Computed values

Formula; Space group; System; experiment; Functional; Remark; Result
ilmenite magnesium titanate; -; -; highest zone-centre phonon 714 cm⁻¹ (powder, 293 K, Raman spectroscopy); PET-MAD, harmonic, on a structure that the potential relaxed and DFT didn't; without LO-TO splitting; highest phonon wavenumber at q = 0 (without LO–TO splitting) 694 cm⁻¹
copper indium telluride (CuInTe₂); I-42d; -; formation enthalpy -0.2775 eV/atom; r²SCAN+D3; -; E_f -0.33 eV/atom
L12 FePd3; Pm-3m; -; a = 3.851 Å (cP4, L1_2 type); r²SCAN-L; -; lattice parameter along the a axis 3.890 Å
CeIn₅Rh; P4/mmm; -; ordered moment 0.8 μB (for Ce, approximate value); BEEF-vdW; -; spin magnetic moment of Ce 0.99 μB
alpha-scandium; -; -; -; vdW-DF-cx; -; spin magnetic moment of Sc 0.00 μB
pseudo-hollandite Cr₅Se₈Tl; -; -; -; r²SCAN+rVV10; -; energy required to separate the solid into free neutral atoms 3.87 eV/atom
PbF2; Fm-3m; -; C44 24.52 GPa (cubic, single crystal); r²SCANh; -; "c33 115 GPa; c44 23.9 GPa; c66 23.9 GPa"
Cu3PS4; Pmn21; -; volume 17.52 Å³/atom (diffraction); HSEsol; -; mean atomic volume 16.9 A^3/atom
antifluorite potassium sulfide; -; on the r2SCAN+rVV10 structure; cohesive energy 2.89 eV per atom (heats of formation); AFQMC; -; energy required to separate the solid into free neutral atoms 2.84 eV/atom
hexagonal lutetium manganite; P6₃cm; -; a = 6.046, c = 11.394 Å (hexagonal YMnO3 type); r²SCAN+U; -; "lattice parameter along the a axis 6.030 Å; unit-cell edge length c 11.391 Å"
CuMnO2; C2/m; -; -; PBE0; in its own antiferromagnetic order; magnetization M 0.00 μ_B/atom
α-arsenic telluride; -; -; formation enthalpy -37.7 kJ/mol (monoclinic, 298.15 K); rev-vdW-DF2; -; E_f -0.01 eV/atom
FePb₄S₁₄Sb₆; P2₁/c; -; volume 23.81 Å³/atom (diffraction); LDA; -; mean atomic volume 21.9 A^3/atom
LiYF4; I41/a; -; -; r²SCAN; the highest of several in any direction; zone-centre longitudinal optic mode frequency 587 cm⁻¹
rhombohedral bismuth triiodide; R-3; on the r2SCAN+rVV10 structure; band gap 1.7 eV; G0W0 from PBE; -; calculated energy band gap 3.37 eV
Na₂OSb₂Ti₂; I4/mmm; -; -; LDA; -; E_f -1.22 eV/atom
titanium silicon carbide (Ti₃SiC₂); P6₃/mmc; -; -; r²SCAN; -; E_f -0.93 eV/atom
γ-Ni₃₁Si₁₂; -; -; a = 6.671, c = 12.288 Å (hexagonal, X-ray diffraction); r²SCAN; -; "lattice parameter along the a axis 6.596 Å; unit-cell edge length c 12.156 Å"
cotunnite-type calcium hydride; -; -; volume 12.23 Å³/atom (293 K, diffraction); LDA; -; mean atomic volume 10.9 A^3/atom
CsCl-type CsAu; Pm-3m; -; volume 38.60 Å³/atom (293 K, diffraction); rVV10; -; mean atomic volume 38.2 A^3/atom
fluorite-type AuGa₂; -; -; a = 6.063 Å (fluorite); HSE; -; lattice parameter along the a axis 6.134 Å
foordite (tin niobate); -; -; -; LDA; -; calculated minimum direct band gap 1.71 eV
Cu₂O₂Sr; I4₁/amd; -; -; GGA-PBEsol; -; mean atomic volume 14.3 A^3/atom
La₃Ni; Pnma; -; -; revPBE; -; magnetization M 0.00 μ_B/atom
defect chalcopyrite ZnGa2S4; I-4; -; -; LDA; -; mean atomic volume 19.7 A^3/atom
half-Heusler NiSbY; -; on the r2SCAN structure; -; PBE0; -; calculated energy band gap 1.03 eV
rhodium silicide (RhSi); P2₁/c; -; a = 4.588, b = 4.568, c = 5.535 Å (on the paper's own axes); LAK; -; "lattice parameter along the a axis 4.600 Å; lattice constant b 4.603 Å; unit-cell edge length c 5.616 Å; unit-cell angle β 114.78 deg"
rock-salt BaTe; Fm-3m; -; a = 7 Å (cF8); vdW-DF2; -; lattice parameter along the a axis 7.211 Å
α-boron suboxide; -; -; -; HSE; -; calculated energy band gap 2.84 eV
α-WB; I41/amd; -; volume 10.27 Å³/atom (diffraction); HSE; -; mean atomic volume 10.3 A^3/atom
hexagonal close-packed thallium; -; -; shear modulus 2.8 GPa (hexagonal), Young's modulus 8.1 GPa (hexagonal), Poisson's ratio 0.45 (polycrystal, 295 K), C11 41.9 GPa (hexagonal, single crystal, 298 K), C12 35.4 GPa (single crystal, 300 K), C13 29 GPa (single crystal, 300 K); HSEsol; -; "isotropic shear modulus 7.61 GPa; isotropic modulus of elasticity E 21.4 GPa; isotropic Poisson ratio ν 0.407; c11 43.3 GPa; c12 34.7 GPa; c13 32.0 GPa"
La₃S₄; I-43d; -; -; vdW-DF2; -; magnetization M 0.00 μ_B/atom